DFT results

Compound & Space group & System & expt. & Method & Remark & Result \\
\hline
ordered W$_{0.5}$Mo$_{0.5}$O$_2$ & Cmmm & (100) slab, film thickness 13.9 Å & - & PW91 & - & electron work function 5.4 eV \\
MnP-type PdGe & Pnma & Si-on-Ge substitution ($\mathrm{Si_{Ge}}$), 25% Si substitution & - & PBE+SOC & - & average DOS within approximately ±0.4 eV of the Fermi level 0.290 states/eV per atom \\
WMoN2 & P3m1 & (11-20) surface, 7.0 Å film & - & SevenNet-l3i5 (machine-learned potential) & - & surface energy per unit area 2.1 J m-2 \\
In & I4/mmm & (001) surface, 9.1 Å film & In (I4/mmm): mean surface energy 0.63 J/m² (generally measured just below melting point) & PET-MAD-S 1.6 (machine-learned potential) & - & surface energy per unit area 0.4 J m-2 \\
Al$_4$SbPAs$_2$ & Pm & neutral As-on-P antisite defect ($\mathrm{As_{P}}$), 32-atom supercell & - & DFT-r2SCAN & - & mean outward NN displacement Δr around the defect 0.063 Å; maximum host-atom displacement Δr$_{max}$ 0.065 Å \\
Ru$_2$Ni$_3$Si$_{10}$ & Immm & - & - & PET-OMat-S (machine-learned potential) & - & θ$_D$ from the mean sound velocity 387.8 K \\
Sn$_2$PtSSe$_5$ & Cm & - & - & rev-vdW-DF2 & - & mean layer spacing 6.022 Å \\
AuTeI & P2$_1$/c & (001) slab, film thickness 14.3 Å & - & DFT-PBEsol & - & conduction band minimum below the vacuum level 4.9 eV \\
SnGeSeS & - & two-dimensional (2D) nanosheet & - & rev-vdW-DF2 & - & conduction band minimum below the vacuum level 4.2 eV \\
Ga$_4$TeSe$_2$S & P3m1 & Pb-on-Ga substitution ($\mathrm{Pb_{Ga}}$) (site 2 of 4), 1 out of 16 & - & PET-OMat-S+D3(BJ) (machine-learned potential) & - & energy of substitution 1.4 eV \\
Ca$_3$Ag$_3$SbPAs & P-6 & - & - & DFT-PBEsol & - & heat of formation -0.8 eV per atom \\
In$_2$GaP$_2$Sb & P3m1 & (11-20) slab, film thickness 4.3 Å & - & DFT-PBE & - & VBM depth below vacuum 5.2 eV \\
MgIr2O4 & Fd-3m & - & - & DFT-PBEsol & - & cell parameter a 8.659 Å \\
ZrAgGe & I4/mmm & (001) slab, film thickness 14.3 Å & - & DFT-PBEsol & - & nearest-neighbor distance averaged over all atoms 2.732 Å; extent of the slab's atomic coordinates along the surface normal 11.84 Å; closest atom–atom distance 2.714 Å \\
ordered In$_{0.5}$Ga$_{0.5}$P & P3m1 & neutral missing P atom ($\mathrm{V_{P}}$) (site 6 of 6), 36-atom supercell & - & DFT-PBE & doubtful & total spin magnetic moment of the cell 0.334 μB; max. atomic spin moment m$_s$ 0.036 μB \\
Hg$_3$Zn$_3$Se$_3$Te$_2$S & No. 157 & B replacing Zn, substituted fraction x = 1/9 & - & DFT-r2SCAN & doubtful & energy of substitution 3.3 eV \\
HfZr$_2$N$_3$ & I4/mmm & (001) slab, film thickness 6.9 Å & - & rev-vdW-DF2 & - & electron work function 2.5 eV \\
low quartz (SiO$_2$) & - & (10-10) slab, film thickness 10.0 Å & bulk SiO2 (P42/mnm): optical gap 8.75 eV (single crystal, 290 K, optical absorption threshold) & DFT-PBEsol & - & calculated E$_g$^dir 3.880 eV \\
9R-ZnS & R3m & (11-20) surface, 7.5 Å film & - & DFT-PBE & - & surface energy per unit area 0.4 J m-2 \\
Mo$_2$CrN$_3$ & P-6m2 & neutral missing Mo atom ($\mathrm{V_{Mo}}$), 24-atom supercell & - & DFT-PBEsol & - & average DOS within approximately ±0.4 eV of the Fermi level 0.583 states/eV per atom \\
Y$_2$O$_3$ & R-3c & neutral missing Y atom ($\mathrm{V_{Y}}$), O-rich limit, 30-atom supercell & - & DFT (LDA) & doubtful: it includes the strain energy of another functional's geometry & E$_f$ 4.0 eV \\
TiGeSi & C2/c & (100) slab, film thickness 6.4 Å & - & DFT-PBEsol & - & electron work function 4.3 eV \\
Mg & Fm-3m & (001) slab, film thickness 20.3 Å & - & DFT-PBEsol & - & average DOS within approximately ±0.2 eV of the Fermi level 0.505 states/eV per atom \\
In$_2$GaAs$_3$ & I-4m2 & (100) slab, film thickness 4.2 Å & - & DFT-PBE & - & VBM depth below vacuum 5.0 eV \\